We ran DFT (LDA) on PdWS2Se2 [No. 12] (remark: doubtful: it includes the strain energy of another functional's geometry) and found that its ΔH_f is -0.35 eV per atom.

We ran hybrid DFT (HSE06) on iridium tetrafluoride [No. 43] (at 7.5 GPa) and found that its maximum local spin moment is 0.735 μ_B.

We ran G0W0+BSE on BaAl2ZrO6 [No. 155] and found that its E_b^exc of the direct-exciton ground state is 0.555 eV, its E_X (lowest bright state) is 4.378 eV and its real part of the complex refractive index at 589 nm with excitonic effects is 2.120.

When Hg2ZnS3 [No. 164] is calculated with DFT (LDA), the DOS near E_F (about ±0.2 eV) is 0.384 states/eV per atom.

In the lab, AlNbO4 (C2/m) shows a = 12.156, b = 3.735, c = 6.489 Å (X-ray powder diffraction, on the paper's own axes). We ran hybrid DFT (HSE06) on monoclinic aluminium niobate (-0.75% uniaxial strain along [010]) and found that its unit-cell edge length a is 12.14 Å, its unit cell dimension b is 3.733 Å, its lattice parameter c is 6.466 Å, its density is 4.376 g/cm3, its avg. NN distance r_NN is 1.853 Å and its d_min(Nb–first shell) is 1.780 Å.

When Pt2ZnSn4 [R-3m] is calculated with DFT (r2SCAN), the ΔH_f is -0.39 eV per atom.

When Ba2CdSeO6 [Fm-3m] is calculated with PBEsol+D3(BJ), the ΔH_f is -1.90 eV per atom.

We ran PET-OMat-S (machine-learned potential) on YbPt3B2 [No. 191] and found that its modulus of rigidity (Hill average) is 82.84 GPa, its Young's modulus E in the Hill approximation is 219.7 GPa, its stiffness matrix element C11 is 364.7 GPa, its stiffness matrix element C12 is 147.9 GPa, its stiffness matrix element C13 is 125.4 GPa and its stiffness matrix element C33 is 365.6 GPa.